DFT results

Calculations on hexagonal GaN [P6̄m2] with vdW-DF3-opt2 yield a volume of 13.4 Å³ per atom. Measurements on GaN (P63mc) find a volume of 11.52 Å³/atom (diffraction).
With sX-LDA, we obtain for a (112̄0)-oriented hexagonal BaPdP surface [P6̄m2] (10.4 Å thick film) an average DOS within approximately ±0.2 eV of the Fermi level of 0.435 states/eV per atom.
Calculations on the (010) surface of RhNiCu2 [C2/m] (6.4 Å film) with PBEsol yield a surface formation energy of 2.35 J/m².
Calculations on a (100)-oriented monoclinic Pd₂AsTe surface [P2₁/c] (8.1 Å thick film) with PBEsol yield a work function of 4.63 eV.
Calculations on N_{O} in tetragonal Sc₂Ti₂Sn₂O [I4/mmm] (1-in-5 replacement) with r2SCAN yield an a-axis lattice constant of 4.157 Å, a length of lattice vector c of 14.89 Å, a ⟨dNN⟩ (dopant site, 4-fold coordination) of 2.057 Å and a volumetric strain based on volume per atom of 0.070 %.
Calculations on tetragonal YZr₄Ru₅ [P4/mmm] with r²SCAN+SOC yield an average DOS within approximately ±0.2 eV of the Fermi level of 0.263 states/eV per atom.
Calculations on a (010)-oriented orthorhombic V₃W₂Mo₃ surface [Immm] (10.9 Å thick film) with r²SCAN+SOC (remark: doubtful: it includes the strain energy of another functional's geometry) yield a surface formation energy of 3.10 J/m².
Calculations on Zr_{La} in tetragonal MgLaPd₂Ga [I4̄m2] (1-in-5 replacement) with r²SCAN+SOC yield an average DOS within approximately ±0.4 eV of the Fermi level of 0.540 states/eV per atom.
With HSE06, we obtain for tetragonal Yb₂NbAsO₈ [I4̄m2] a volume of 13.2 Å³ per atom.
Calculations on a neutral In vacancy in Pd4Au3In2 [C2/m] (36-atom cell, from the pure elements) with HSE06 (remark: doubtful: it includes the strain energy of another functional's geometry) yield an energy of formation of 2.98 eV.
With r2SCAN, we obtain for Si substituting for Al in SrBi2Al2O7 [R32] (1 in 8) a largest single-site spin moment (m_max) of 0.022 Bohr magnetons.
Calculations on Mo2SSeTe2 [Cm] with rVV10 yield an effective mass of electrons of 0.65 mₑ.